{"formula": "Co₂AgPd", "sg": "P2/m, no. 10", "case": "+1% [001] uniaxial strain", "xc": "GGA-PBEsol", "unit cell dimension a [angstrom]": 4.582, "unit-cell parameter b [angstrom]": 2.644, "lattice parameter c [angstrom]": 4.650, "volumetric mass density [g cm⁻³]": 10.42, "mean NN distance [angstrom]": 2.644, "minimum first-shell distance around Ag [angstrom]": 2.644}
{"formula": "α-Ti", "sg": "P6₃/mmc, no. 194", "case": "under biaxial strain of +0.8% in the (0001) plane", "xc": "GGA-PBEsol", "unit cell dimension a [angstrom]": 2.920, "lattice parameter c [angstrom]": 4.546, "volumetric mass density [g cm⁻³]": 4.736, "mean NN distance [angstrom]": 2.830, "minimum first-shell distance around Ti [angstrom]": 2.830, "distance from Ti to its farthest first-shell neighbor [angstrom]": 2.920, "experimental value": "unstrained Ti (P63/mmc): density 4.5 g/cm³ (298 K); unstrained Ti (hcp, P63/mmc): a = 2.95, c = 4.69 Å (298 K)"}
{"formula": "ordered Sn₀.₅Ge₀.₅Se₀.₅Te₀.₅", "sg": "Amm2, no. 38", "case": "under biaxial strain of -1.5% in the (001) plane", "xc": "GGA-PBEsol", "unit cell dimension a [angstrom]": 5.831, "unit-cell parameter b [angstrom]": 5.856, "lattice parameter c [angstrom]": 17.89, "volumetric mass density [g cm⁻³]": 6.491, "mean NN distance [angstrom]": 2.801, "minimum first-shell distance around Se [angstrom]": 2.643}
{"formula": "LaSbTe", "sg": "P4/nmm, no. 129", "case": "under biaxial strain of -1.6% in the (110) plane", "xc": "GGA-PBE", "unit cell dimension a [angstrom]": 4.402, "lattice parameter c [angstrom]": 9.488, "volumetric mass density [g cm⁻³]": 7.016, "mean NN distance [angstrom]": 3.161, "minimum first-shell distance around Te [angstrom]": 3.203, "distance from Te to its farthest first-shell neighbor [angstrom]": 3.339, "experimental value": "unstrained LaSbTe (P4/nmm): a = 4.44 Å"}
{"formula": "ScFeGe", "sg": "P-62m, no. 189", "case": "spin polarization neglected", "xc": "GGA-PBE", "unit cell dimension a [angstrom]": 6.729, "lattice parameter c [angstrom]": 3.517, "volumetric mass density [g cm⁻³]": 6.265, "mean NN distance [angstrom]": 2.549, "experimental value": "ScFeGe (hexagonal Fe2P-type, P-62m): a = 6.532 Å (2 K, neutron powder diffraction)"}
{"formula": "WSSe", "sg": "P3m1, no. 156", "xc": "PBE+D3(BJ)", "unit cell dimension a [angstrom]": 3.215, "lattice parameter c [angstrom]": 24.92, "volumetric mass density [g cm⁻³]": 8.779, "mean NN distance [angstrom]": 2.462, "minimum first-shell distance around W [angstrom]": 2.412, "distance from W to its farthest first-shell neighbor [angstrom]": 2.532}
{"formula": "ordered AlP₀.₅As₀.₅", "sg": "P3m1, no. 156", "case": "under biaxial strain of +1.2% in the (0001) plane", "xc": "GGA-PBE", "unit cell dimension a [angstrom]": 4.011, "lattice parameter c [angstrom]": 6.478, "volumetric mass density [g cm⁻³]": 2.941, "mean NN distance [angstrom]": 2.423, "minimum first-shell distance around Al [angstrom]": 2.396, "distance from Al to its farthest first-shell neighbor [angstrom]": 2.489}
{"formula": "Si6CSn5", "sg": "Cm", "case": "+1.2% uniaxial strain along [100]", "xc": "GGA-PBE", "unit cell dimension a [angstrom]": 17.22, "unit-cell parameter b [angstrom]": 3.188, "lattice parameter c [angstrom]": 9.814, "volumetric mass density [g cm⁻³]": 4.777, "mean NN distance [angstrom]": 2.357, "minimum first-shell distance around Sn [angstrom]": 2.341}